Simulation summary

zinc-blende GaP; SCAN; volume: 20.5 Å3/atom [measured: volume 20.24 Å³/atom (diffraction)]
orthorhombic GeO<sub>4</sub>Ti (Cmmm); GGA-PBEsol; volume: 10.0 Å3/atom
monoclinic Cu<sub>2</sub>N<sub>2</sub>Sr (P2/m), (010)-plane biaxial strain: -1.5%; SevenNet-0 (machine-learned potential); volume: 14.0 Å3/atom
MnZnOTe (P3m1), -1% biaxial strain in the (0001) plane; CHGNet 0.3.0 (machine-learned potential) (remark: doubtful: it relaxed to a cell whose proportions differ from the given one's by over 8%); volume: 20.4 Å3/atom
L10 FePd; GGA-PBEsol; volume: 13.2 Å3/atom
AlBi2Cu12Zn (No. 187), -1.6% uniaxial strain along [11-20]; GGA-PBEsol; volume: 13.6 Å3/atom
rhombohedral Al<sub>3</sub>Mg<sub>2</sub>O<sub>8</sub>Sc (R-3m); rigid-ion Morse (force field); volume: 10.1 Å3/atom
Ti6AlSb (P-6m2), at 7.5 GPa; r²SCAN; volume: 16.3 Å3/atom